crystal; space group; case; method; remark; result; experiment
ZrB (zirconium monoboride); Pnma; cell parameters taken from TiB; MS-B86bl; -; density of states within about 0.2 eV of the Fermi level 0.520 states/eV per atom; -
IrSi; P63/mmc; -; PBEsol; -; "density of states within about 0.2 eV of the Fermi level 0.343 states/eV per atom; mean Fermi velocity 8.490 10⁵ m/s; shear modulus (Hill average) 79.60 GPa; Young's modulus (Hill average) 214.5 GPa; elastic constant C11 280.7 GPa; elastic constant C12 215.0 GPa"; -
Au4AgPd; C2/m; -; r²SCAN; -; density of states within about 0.2 eV of the Fermi level 0.301 states/eV per atom; -
VSiP; P4/nmm; cell parameters taken from TaSiP; GAM; -; density of states within about 0.2 eV of the Fermi level 0.269 states/eV per atom; -
BaLuCuAlO5; P4mm; cell parameters taken from BaLuCuFeO5; rSCAN; -; density of states within about 0.2 eV of the Fermi level 0.086 states/eV per atom; -
Zr3Rh2Pt; P4/mmm; -; WC; doubtful; density of states within about 0.2 eV of the Fermi level 1.045 states/eV per atom; -
BaCoCu2; R-3m; -; HISS; doubtful: the cell isn't fully relaxed; "density of states within about 0.2 eV of the Fermi level 0.297 states/eV per atom; spin polarisation near the Fermi level 21.91 %; largest spin moment on one atom 1.985 μB"; -
NbMoS4; R3m; -; rVV10; -; density of states within about 0.2 eV of the Fermi level 0.479 states/eV per atom; -
Zr4GeCdC2; P-6m2; -; r2SCAN-L; -; density of states within about 0.2 eV of the Fermi level 0.471 states/eV per atom; -
VZrPtSe6; P3m1; -; LDA; -; "density of states within about 0.2 eV of the Fermi level 0.388 states/eV per atom; spin polarisation near the Fermi level 62.26 %; largest spin moment on one atom 1.254 μB"; -
Ag5Si; Amm2; +1% uniaxial strain along [100]; SCC-DFTB (tight binding); -; "density of states within about 0.2 eV of the Fermi level 0.385 states/eV per atom; energy relative to the unstrained cell 0.548 meV/atom; uniaxial stress, positive in tension 0.946 GPa"; -
Rb2NbBr4I2; I4/mmm; -; PBEsol; -; density of states within about 0.2 eV of the Fermi level 0.968 states/eV per atom; -
L12 FePd3; Pm-3m; 2.5 GPa; HSE06; -; "density of states within about 0.2 eV of the Fermi level 0.323 states/eV per atom; spin polarisation near the Fermi level -51.76 %; largest spin moment on one atom 3.840 μB"; FePd3 (Cu3Au type, Pm-3m) at ambient pressure: ordered moment 2.73 μB (for Fe, 300 K, neutron diffraction and magnetization)
Sc2HfIn; P4/mmm; -; HSE12s; -; "density of states within about 0.2 eV of the Fermi level 0.822 states/eV per atom; mean Fermi velocity 3.725 10⁵ m/s; shear modulus (Hill average) 44.42 GPa; Young's modulus (Hill average) 112.0 GPa; elastic constant C11 144.3 GPa; elastic constant C12 20.07 GPa"; -
AlB2-type titanium diboride; P6/mmm; -; r²SCAN; -; "density of states within about 0.2 eV of the Fermi level 0.134 states/eV per atom; shear modulus (Hill average) 268.4 GPa; Young's modulus (Hill average) 599.5 GPa; elastic constant C11 678.9 GPa; elastic constant C12 66.19 GPa; elastic constant C13 103.3 GPa"; shear modulus 263 GPa (isotropic average), Young's modulus 530 GPa (ceramic, 298 K, approximate, sonic velocity), C11 654.4 GPa (single crystal, 300 K), C12 48.98 GPa (single crystal, 300 K), C13 93 GPa (single crystal, dynamic resonance)
PtIrGeSi; Pm; +1.5% biaxial strain parallel to (010); r2SCAN+rVV10; -; density of states within about 0.2 eV of the Fermi level 0.172 states/eV per atom; -